HSE06 predicts that N-niobia (C2/m) has a volume of 14 Å³/atom. Measurements on Nb2O5 (C2/c) find a volume of 11.91 Å³/atom (diffraction).
r2SCAN gives Ni2CoAl3 (P4/mmm) a volume of 12 Å³/atom.